First-principles data

According to HSE06, orthorhombic AlCuCl₄ (space group Pna2₁, #33) has a calculated widest gap near the Fermi level of 4.591 eV and a calculated gap between filled and empty levels of 4.591 eV. As measured, AlCuCl4 (P-42c) has an optical gap of 4.3 eV (powder, diffuse reflectance edge). At the B3LYP level, C at the N position (site 5 of 7) in rhombohedral Al₃B₄N₇ (space group R3m, #160) (C doping level: 4.76%) shows a calculated widest gap near the Fermi level of 2.065 eV, a net spin moment of the cell of 1 μB and a largest spin moment on one atom of 0.351 μB. According to HSE06, orthorhombic CoAsO₄ (space group Pnc2, #30) has a calculated widest gap near the Fermi level of 3.413 eV and a calculated gap between filled and empty levels of 3.413 eV. According to LDA, CsScS2 (space group R3m) has a calculated widest gap near the Fermi level of 1.756 eV and a calculated gap between filled and empty levels of 1.756 eV. At the HSE06 level, Br substituting for Cl in CsClF2 (space group C2/m) (1 in 8) shows a calculated widest gap near the Fermi level of 5.364 eV and a calculated gap between filled and empty levels of 5.364 eV. At the WC level, Cu2SiS3 (space group Cm) shows a calculated widest gap near the Fermi level of 1.331 eV and a calculated gap between filled and empty levels of 1.331 eV. When Cu2SiS3 (phase not stated) is measured, the band gap is 2.56 eV. At the HSE06 level, a 2D sheet of Zr₂Hf₃S₉Te shows a calculated widest gap near the Fermi level of 0.804 eV and a calculated gap between filled and empty levels of 0.804 eV. According to HSE06, Ge at the Bi position (site 1 of 2) in trigonal SiBi₄Se₇ (space group P3̄m1, #164) (1 of 12 replaced) (remark: doubtful) has a calculated widest gap near the Fermi level of 0.434 eV and a net spin moment of the cell of 1 μB.